First-principles data

Compound, Space group, Case, Method, Remark, Result, measured
BeGaAlTe4, I-4, "+1.6% biaxial strain in the (001) plane, other dimensions held", GW (G0W0 from PBEsol), -, "calculated direct gap E_g,dir 2.510 eV", -
IrGe, P4/nmm, -, GGA-PBEsol, -, average volume per atom 14.9 Å³/atom, IrGe (Pnma): volume 15.37 Å³/atom (diffraction)
Sr4N2Se, Cmcm, -, GGA-PBEsol, doubtful, average ε_∞ 7.475; n_∞ (orientational average) 2.734, -
LaPdSn, P-6m2, -, GGA-PBEsol, -, elastic-constant Debye temperature T_D 208.4 K, -
AgCuZn2, Pmmn, -, r²SCAN, -, average volume per atom 14.1 Å³/atom, -
Pb2FeO2F2, I4/mmm, -, HSE, -, compression modulus 99 GPa, -
GeBiSe3, R-3, -, optPBE-vdW, -, ΔE_f -0.34 eV atom⁻¹, -
CsLi5Bi2, P3m1, -, r²SCAN, -, average volume per atom 28.9 Å³/atom, -
ZnSc2InN, P4/mmm, -, r²SCAN, without LO-TO splitting, ω_max(Γ) 379 cm⁻¹, -
HfTa2N, P4/nmm, at 4 GPa, r²SCAN, -, lowest q = 0 optical phonon frequency ν_opt (minus sign if imaginary) 75.33 cm⁻¹, -
Sc2CuAgSe4, Cm, at 1.5 GPa, HISS, -, "calculated direct gap E_g,dir 2.195 eV", -
Y4AsP2Te, Cmmm, -, HSE, -, ΔE_f -1.78 eV atom⁻¹, -